Compound	Symmetry	System	Method	Remark	Calculated bandgap energy [eV]	experiment
AlPSe3	C2/m, monoclinic	-	N12	-	0.57	-
ScAl2CNO	R-3m	-	HISS	-	1.50	-
In3GaN2As2	Cm, monoclinic	+1% biaxial (010) strain at constant perpendicular cell length	DFT (LDA)	-	0.00	-
Be2Sn2P3As	C2	+2.4% biaxial strain in the (001) plane, other dimensions held	DFT-HSE06	-	1.48	-
Se	C2/m, monoclinic	-	rVV10+SOC	-	0.00	Se (trigonal): band gap 1.8 eV (300 K, direct)
GaAl4N5	I4/m	+1.5% uniaxial strain along [001], other dimensions held	GW (G0W0 from r²SCAN)	-	4.96	-
TiHfCN	I-4m2, tetragonal	-	DFT-PBEsol	-	0.00	-
Ba2TaO4	I4/mmm, tetragonal	pressurized to 2 GPa	HSE12	-	0.00	-
Ca2Pb3O8	C2/m, monoclinic	pressurized to 5 GPa	DFT-HSE06	-	2.68	-
Bi2AsSe	C2/m, monoclinic	-	HSE12	-	0.00	-
AgGaGeSeS3	P1	-	DFT-PBEsol	-	1.59	-
CdHg4S2Se3	Imm2, orthorhombic	-	HSE12s+SOC	-	0.33	-
Ti3GeO8	P-4m2	-	GW (G0W0 from r²SCAN)	-	6.20	-
In2Al2P3As	R3m	-	HISS	-	1.74	-
γ-GaSe	R3m, rhombohedral	-	r²SCAN+D3(BJ)	-	1.43	band gap 2.01 eV (295 K, photoluminescence peak)
PtAu2	C2/m	-2.4% uniaxial strain along [100]	DFT-HSE06	-	0.00	-
cassiterite (SnO2)	-	+1.5% (100) biaxial strain	QSGW	-	3.71	unstrained SnO2 (rutile, P42/mnm): band gap 3.8 eV (powder, UV-vis-NIR diffuse reflectance)
Al3As2Sb	P31m, trigonal	-	DFT-HSE06	-	1.58	-
CsRbHfCl4Br2	I-4m2, tetragonal	-	r²SCAN0	-	5.94	-
TaRu3In2	P4/mmm, tetragonal	-	HISS	-	0.00	-
In3Al3Sb2As4	P3m1, trigonal	-	DFT-HSE06	-	0.82	-
CaAuIn2	Cmcm, orthorhombic	-	DFT-HSE06	-	0.00	band gap 0 eV (metallic, no gap)
In2Ga3P3Bi2	R3m, rhombohedral	-	DFT-HSE06	-	0.00	-
BaPbMo2O8	I-4, tetragonal	-	RS-DDH	-	5.12	-
In2GaAlP3Sb	Cm	+1% biaxial strain in the (001) plane	DFT-PBEsol	-	0.27	-
Mg2Cd3Se3Te2	R3m, rhombohedral	-	DFT-HSE06	-	1.24	-
BaPt2As	I-42d, tetragonal	uniaxially strained by -3% along [110], zero transverse strain	DFT-HSE06	-	0.00	-
InGa4NAs4	R3m	-	DFT-r2SCAN	-	0.00	-
AgGeSeS2	C2/m, monoclinic	+3% (001) biaxial strain	HSE12s	-	0.00	-
RuCuBi2O6	R3, rhombohedral	-	PBEsol+SOC	not the ground state	0.00	-
ScGaAl2N4	Cmmm, orthorhombic	uniaxially strained by +2.4% along [100], zero transverse strain	DFT-HSE06	-	3.30	-
ScIn2AlN4	R3m	-	GW (G0W0 from PBEsol)	-	2.50	-